{"compound": "monoclinic HfTiIr2Si4", "space_group": "No. 6", "method": "r2SCAN", "volume [Å³/atom]": 15}
{"compound": "monoclinic Ti2IrPtSi4", "space_group": "No. 6", "method": "LDA", "a-axis lattice constant [angstrom]": 5.049, "lattice parameter b [angstrom]": 3.929, "c-axis length [angstrom]": 5.580, "mass density [g/cc]": 8.934, "mean nearest-neighbor separation [angstrom]": 2.498, "β (conventional cell) [deg]": 91.67}
{"compound": "B2 TiRu", "space_group": "Pm-3m", "system": "at 10 GPa", "expt.": "TiRu (B2, Pm-3m) at ambient pressure: melting point = 2130 °C, or 2403 K (congruent, approximate)", "method": "PBEsol", "average DOS within approximately ±0.2 eV of the Fermi level [states/eV per atom]": 0.253, "mean Fermi velocity ⟨vF⟩ [10⁵ m/s]": 7.671, "melting point [K]": 2847}
{"compound": "tetragonal Hg3ZnTe4", "space_group": "No. 115", "method": "LDA", "volume [Å³/atom]": 32}
{"compound": "Cd3ZnS3Se", "space_group": "R3m", "system": "+2.4% biaxial strain in the (10-10) plane", "method": "PBEsol", "volume [Å³/atom]": 25}
{"compound": "L12 Pt3Mn", "space_group": "Pm-3m", "method": "CHGNet 0.3.0 (machine-learned potential)", "polycrystalline shear modulus in the Voigt-Reuss-Hill approximation [GPa]": 21.84, "E_VRH [GPa]": 62.53, "single-crystal elastic constant C11 [GPa]": 169.2, "single-crystal elastic constant C12 [GPa]": 143.7, "single-crystal elastic constant C44 [GPa]": 31.31, "Poisson's ratio (Hill)": 0.431}
{"compound": "kyanite (Al2SiO5)", "space_group": "P-1", "system": "-1.5% uniaxial strain along [001]", "expt.": "unstrained Al2SiO5 (kyanite, P-1): band gap = 9.4 eV (300 K, normal-incidence specular reflectance)", "method": "HSE06@PBE", "calculated minimum vertical band gap [eV]": 7.931}
{"compound": "monoclinic SiO2", "space_group": "No. 9", "system": "-3.6% uniaxial strain along [010]", "method": "PET-OMat-S (machine-learned potential)", "strain-induced change in total energy [meV atom⁻¹]": 3.504, "uniaxial stress (tension positive) [GPa]": -2.009}
{"compound": "orthorhombic HfZrO4", "space_group": "No. 59", "method": "AM05", "remark": "doubtful: it includes the strain energy of another functional's geometry", "E_form [eV/atom]": -3.5}
{"compound": "orthorhombic TiPdSi", "space_group": "No. 22", "system": "on the lattice of TiGeSi", "method": "PBE", "calculated electronic band gap [eV]": 0.0}
{"compound": "monoclinic CdCrGeO5", "space_group": "No. 15", "method": "r2SCAN", "magnetization M [Bohr magnetons per atom]": 0.2}
{"compound": "θ-Al2O3", "expt.": "volume = 9.37 Å³/atom (diffraction)", "method": "rigid-ion Morse (force field)", "volume [Å³/atom]": 9}
{"compound": "rhombohedral InGa3Al2N6", "space_group": "No. 146", "method": "PET-OMAD-S (machine-learned potential)", "bulk modulus [GPa]": 175}
{"compound": "hexagonal InGaS2", "space_group": "No. 187", "method": "PBE+D3(BJ)", "orientationally averaged effective hole mass (harmonic average) [m₀]": 0.352, "polycrystalline shear modulus in the Voigt-Reuss-Hill approximation [GPa]": 18.91, "E_VRH [GPa]": 47.44, "single-crystal elastic constant C11 [GPa]": 89.77, "single-crystal elastic constant C12 [GPa]": 27.04}
{"compound": "rhombohedral In2Ga2AlP5", "space_group": "No. 160", "method": "PBEsol", "a-axis lattice constant [angstrom]": 3.972, "c-axis length [angstrom]": 48.80, "mass density [g/cc]": 4.117, "mean nearest-neighbor separation [angstrom]": 2.391}
{"compound": "cubic FeNi2", "space_group": "No. 227", "method": "LAK", "remark": "doubtful: it includes the strain energy of another functional's geometry", "total-energy difference E − E_Cmmm [meV atom⁻¹]": 160.2}
{"compound": "SiSn2GeO8", "space_group": "Cmm2", "method": "r2SCAN", "volume [Å³/atom]": 10}
{"compound": "monoclinic LuInSi2O7", "space_group": "No. 5", "method": "r2SCAN", "calculated electronic band gap [eV]": 4.2}
{"compound": "monoclinic Ge2Sb2Te5", "space_group": "No. 8", "method": "PBE", "shortest Ge nearest-neighbour distance [angstrom]": 2.741, "maximum first-shell bond length around germanium [angstrom]": 3.386}
{"compound": "tetragonal KGdSn2O6", "space_group": "No. 123", "method": "MACE-MPA-0 (machine-learned potential)", "polycrystalline shear modulus in the Voigt-Reuss-Hill approximation [GPa]": 84.52, "E_VRH [GPa]": 213.8, "single-crystal elastic constant C11 [GPa]": 276.9, "single-crystal elastic constant C12 [GPa]": 73.27, "single-crystal elastic constant C13 [GPa]": 90.62, "single-crystal elastic constant C33 [GPa]": 305.1}
{"compound": "HfSnO4", "space_group": "Cmmm", "method": "PBE", "conduction-band effective mass [m₀]": 0.33}
{"compound": "Co3NiSi8", "space_group": "Cmmm", "system": "-2% uniaxial strain along [010]", "method": "GFN1-xTB (tight binding)", "strain-induced change in total energy [meV atom⁻¹]": 1.233, "uniaxial stress (tension positive) [GPa]": -1.602}
{"compound": "orthorhombic TaWN2", "space_group": "No. 25", "system": "-1.5% biaxial strain in the (100) plane", "method": "rev-vdW-DF2", "average DOS within approximately ±0.2 eV of the Fermi level [states/eV per atom]": 0.393, "mean Fermi velocity ⟨vF⟩ [10⁵ m/s]": 5.334, "strain-induced change in total energy [meV atom⁻¹]": 11.55, "mean biaxial stress (tension positive) [GPa]": -12.19}
{"compound": "monoclinic MgFe10ZnO16", "space_group": "No. 8", "method": "PBE+U", "magnetization M [Bohr magnetons per atom]": 0.0}